Simulation summary

[LDA] (0 0 1)-oriented orthorhombic AlSc2As3 surface [Immm], 17.2 Å thick layer: electronic density of states near the Fermi level (within about 0.2 eV) = 0.183 states/eV per atom
[PBEsol] rhombohedral Sb [R-3m], (11-20) surface, 8.7 Å film (remark: doubtful): electronic density of states near the Fermi level (within about 0.2 eV) = 0.200 states/eV per atom
[PBE] ScAg, (110)-oriented slab, thickness of about 7 Å, with substitution of the outermost Sc by La: electronic density of states near the Fermi level (within about 0.2 eV) = 1.224 states/eV per atom
[PBE] (0 1 0)-oriented monoclinic CSi2 surface [C2/m], 8.1 Å thick layer: electronic density of states near the Fermi level (within about 0.2 eV) = 0.234 states/eV per atom
[r2SCAN] (11-20)-oriented trigonal NiCoRu surface [P3m1], 5.1 Å thick layer: electronic density of states near the Fermi level (within about 0.2 eV) = 1.212 states/eV per atom, electron spin polarization in an energy window around EF = -2.45 %, maximum local spin moment = 2.036 μ_B
[PBE] (0 0 1)-oriented orthorhombic molybdenum digermanide surface [Pnma], 12.8 Å thick layer: electronic density of states near the Fermi level (within about 0.2 eV) = 0.369 states/eV per atom
[PBE] rhombohedral IrRu [R-3m]: electronic density of states near the Fermi level (within about 0.2 eV) = 0.897 states/eV per atom, mean Fermi velocity ⟨vF⟩ = 7.080 10⁵ m/s
[r2SCAN] (1 0 1)-oriented tetragonal Co2CaAs2 surface [I4/mmm], 3.7 Å thick layer: electronic density of states near the Fermi level (within about 0.2 eV) = 0.576 states/eV per atom, electron spin polarization in an energy window around EF = 2.49 %, maximum local spin moment = 1.043 μ_B
[r2SCAN+D3(BJ)] orthorhombic titanium oxybromide [Pmmn], 2D sheet, layer count 1: electronic density of states near the Fermi level (within about 0.2 eV) = 0.522 states/eV per atom
[WC] awaruite (FeNi3): electronic density of states near the Fermi level (within about 0.2 eV) = 0.725 states/eV per atom, mean Fermi velocity ⟨vF⟩ = 3.095 10⁵ m/s, electron spin polarization in an energy window around EF = -57.63 %, maximum local spin moment = 2.870 μ_B [observed: ordered moment 2.97 μB (for Fe, neutron diffraction)]
[WC] cubic Mn3Ge [Pm-3m]: electronic density of states near the Fermi level (within about 0.2 eV) = 1.107 states/eV per atom, electron spin polarization in an energy window around EF = 62.58 %, maximum local spin moment = 1.659 μ_B [observed: ordered moment 0.87 μB (powder, for Mn, saturation magnetisation per Mn)]
[PBE] (11-20)-oriented trigonal Al3NiCoAg surface [P3m1], 6.3 Å thick layer: electronic density of states near the Fermi level (within about 0.2 eV) = 0.669 states/eV per atom
[r2SCAN] rock-salt hafnium carbide [Fm-3m]: electronic density of states near the Fermi level (within about 0.2 eV) = 0.120 states/eV per atom
[PBEsol] Zn2NiPt, (110)-oriented slab, ~9 Å slab cut parallel to the {101} planes of the tetragonal parent structure: electronic density of states near the Fermi level (within about 0.2 eV) = 0.395 states/eV per atom
[PBEsol] (1 1 1)-oriented cubic tungsten surface [Im-3m], 4.6 Å thick layer (remark: doubtful): electronic density of states near the Fermi level (within about 0.2 eV) = 0.587 states/eV per atom
[PBEsol] MnTiAsSb [P3m1], (11-20) surface, 7.5 Å film: electronic density of states near the Fermi level (within about 0.2 eV) = 0.713 states/eV per atom, electron spin polarization in an energy window around EF = 4.20 %, maximum local spin moment = 3.739 μ_B
[PBEsol] (0 0 1)-oriented orthorhombic Al2Ni surface [Immm], 16.0 Å thick layer: electronic density of states near the Fermi level (within about 0.2 eV) = 0.477 states/eV per atom
[r2SCAN] (0 0 1)-oriented orthorhombic Mo2TiSi6 surface [C222], 6.5 Å thick layer: electronic density of states near the Fermi level (within about 0.2 eV) = 0.492 states/eV per atom
[PBEsol] (1 1 0)-oriented cubic PbInPtNa surface [F-43m], 9.7 Å thick layer: electronic density of states near the Fermi level (within about 0.2 eV) = 0.323 states/eV per atom
[vdW-DF] trigonal yttrium monobromide [P-3m1], 2D sheet, 3 monolayers: electronic density of states near the Fermi level (within about 0.2 eV) = 1.429 states/eV per atom
[PBE+D3] (10-10)-oriented trigonal Sn2CuAu surface [P-3m1], 11.0 Å thick layer: electronic density of states near the Fermi level (within about 0.2 eV) = 0.436 states/eV per atom
[RPBE] (1 0 0)-oriented orthorhombic titanium monosilicide surface [Cmmm], 10.9 Å thick layer (remark: doubtful: the k-mesh, or the interpolation on it, may be too coarse): electronic density of states near the Fermi level (within about 0.2 eV) = 0.670 states/eV per atom
[r2SCAN] LaPd2Zn [P63/mmc]: electronic density of states near the Fermi level (within about 0.2 eV) = 0.403 states/eV per atom
[rev-vdW-DF2] tetragonal iron selenide [P4/nmm], 2D sheet, layer count 1 (remark: doubtful): electronic density of states near the Fermi level (within about 0.2 eV) = 0.705 states/eV per atom